Calculated properties

scheelite-type BaWO4; r2SCAN0, of the electrons alone, at long wavelengths; birefringence 0.002; refractive index 1.754; vs experimental value: refractive index 1.84
Zr3TiGe4O12 (Pm, No. 6); r2SCANh, of the electrons alone, at long wavelengths; birefringence 0.156; refractive index 2.168
Ga4GeSb2Se (I-42m); r2SCAN, of the electrons alone, at long wavelengths; birefringence 0.049; refractive index 3.847
Ag2SiO3 (P212121, No. 19); r2SCAN, of the electrons alone, at long wavelengths; birefringence 0.034; refractive index 2.083
Nd2Sn2O7 (Fd-3m); r2SCANh, of the electrons alone, at long wavelengths; birefringence 0.000; refractive index 1.991
cubic HfO2; r2SCAN, of the electrons alone, at long wavelengths; birefringence 0.000; refractive index 2.215; vs experimental value: HfO2 (phase not stated): refractive index 1.95 (infrared)
Ga2SiSe (I-42d, No. 122); r2SCANh, of the electrons alone, at long wavelengths; birefringence 0.059; refractive index 3.204
AgAl3As2Te2 (P-4m2, No. 115); HSEsol, of the electrons alone, at long wavelengths; birefringence 0.053; refractive index 2.800
wolframite InTaO4; r2SCANh, of the electrons alone, at long wavelengths; birefringence 0.076; refractive index 2.071
SrMg2Ga2N4 (Cm); r2SCANh, of the electrons alone, at long wavelengths; birefringence 0.039; refractive index 2.277
Mg3HgTe4 (P-43m); r2SCAN, of the electrons alone, at long wavelengths; birefringence 0.000; refractive index 2.508
Zr5Ti7O24 (Pc, No. 7); r2SCANh, of the electrons alone, at long wavelengths; birefringence 0.175; refractive index 2.325